DFT results

At the r2SCAN+D4 level, HgI₂ (space group P4₂/mnm) shows a V/N of 42 Å³ per atom. Experiment gives HgI2 (P42/nmc) a volume of 39.67 Å³/atom (200 K, diffraction).
According to PET-OMat, harmonic, on a structure that the potential relaxed and DFT didn't, Co₃OF₄ (space group Imm2) has a lowest Γ-point optical phonon frequency from a machine-learned potential (negative if imaginary) of 109 cm⁻¹, a maximum phonon frequency at Γ from a machine-learned interatomic potential (no NAC) of 489 cm⁻¹, a lowest phonon frequency at cell-doubling wavevectors from a machine-learning potential (negative if imaginary) of 54 cm⁻¹, an imaginary soft-mode frequency from an ML potential (most negative value, 0 if none) of 0 cm⁻¹, an upper limit of the phonon spectrum predicted by an ML potential of 570 cm⁻¹ and an average phonon frequency from a machine-learning interatomic potential of 265 cm⁻¹.
At the DFT-r2SCAN level, K8Cu3O8 (space group P-1) shows a V/N of 17 Å³ per atom.
At the DFT-PBE level, ordered W₀.₅Mo₀.₅C (space group P6₃/mmc) shows a magnetic moment of 0.0 μB/atom.
According to DFT-PBEsol, Sm4MgCu (space group F-43m) has a f → unoccupied band transition energy within Hubbard-I of 5.3 eV.
According to r2SCAN+U, Al₃MoO₆ (space group R3) has a magnetic moment of 0.0 μB/atom.
According to DFT-PBE, Re₂P (space group Pnma) has a rigidity modulus of 184.7 GPa and a Young's modulus of 460 GPa.
At the DFT-PBE level, UVB4 (space group Cmmm) shows a ρ of 9.25 g/cm3, an energy relative to competing phases of 13 meV/atom, an E_coh per atom of 6.76 eV per atom and an electronic density of states at the Fermi level N(E_F) of 0.88 per eV per atom.
At the r2SCAN+rVV10 level, ThOTe (space group P4/nmm) shows a K_0 of 86 GPa.
At the DFT-r2SCAN level, PdF₂ (space group I4₁/amd) shows a ρ of 5.34 g/cm3 and an E_coh per atom of 3.30 eV per atom. When PdF2 (phase not stated) is measured, the density is 5.76 g/cm³ and the cohesive energy is 3.46 eV per atom (heats of formation).
At the r2SCAN+rVV10 level, GdTcO4I2 (space group I-4m2) shows a maximum local moment m_max of 6.91 μ_B, a μ_0M_s of 0.00 T and an energy gain of the FM state over the most stable alternative spin configuration of -1 meV per magnetic atom.
According to DFT-r2SCAN, Lu2ScAu2 (space group P4/mbm) has a ρ of 11.49 g/cm3, an energy relative to competing phases of 73 meV/atom and an E_coh per atom of 4.65 eV per atom.
At the r2SCAN+U level, ordered Li₂Ge₀.₅Si₀.₅VO₅ (space group P4̄m2) shows a formation energy from the elements of -2.5 eV per atom.
At the DFT-r2SCAN level, ZrTa₂Ni₉ (space group I4/mmm) shows a K_0 of 220 GPa.
At the DFT-r2SCAN level, ZrZnAl₂ (space group P4₂/mmc) shows a magnetic moment of 0.0 μB/atom.
At the DFT-r2SCAN level, HfTi₄Nb₂Ga₂ (space group I4/mmm) shows an energy relative to competing phases of 89 meV/atom and an electronic density of states at the Fermi level N(E_F) of 1.06 per eV per atom.
According to DFT-r2SCAN, GdPdCd (space group P6̄2m) has a ρ of 9.48 g/cm3, an energy relative to competing phases of -11 meV/atom, an E_coh per atom of 3.75 eV per atom and an electronic density of states at the Fermi level N(E_F) of 0.60 per eV per atom.
According to r2SCAN+U, kieserite-type NiSeO₄·H₂O has a V/N of 10 Å³ per atom.
According to DFT-r2SCAN, Mg₅In (space group R3) has a formation energy from the elements of 0.0 eV per atom.
At the DFT-r2SCAN level, YScPt₂ (space group Pbcm) shows a magnetic moment of 0.0 μB/atom.
At the r2SCAN+U level, Be2MnO4 (space group C2/m) shows a rigidity modulus of 120 GPa and a Young's modulus of 297 GPa.
According to r2SCAN+rVV10, BiTeBr (space group Pnma) has a magnetic moment of 0.0 μB/atom.
According to r2SCAN+U, Li₂MnSiO₄ (space group Cc) has a ρ of 3.14 g/cm3 and an energy relative to competing phases of 40 meV/atom.
According to DFT-r2SCAN, PdPO₄ (space group C2/c) has a V/N of 11 Å³ per atom.